When Th3N4 [R-3m, rhombohedral] is calculated with rev-vdW-DF2, the volume per atom is 16.8 A^3/atom. Experimentally, it has a volume of 16.94 Å³/atom (diffraction). When perovskite KNiF3 [Pm-3m, cubic] is calculated with DFT (r2SCAN), the spin magnetic moment μS on the nickel atom is 1.69 Bohr magnetons. In experiments on KNiF3 (Pm-3m), the ordered moment is 2.2 μB (cubic, for Ni, 4.2 K).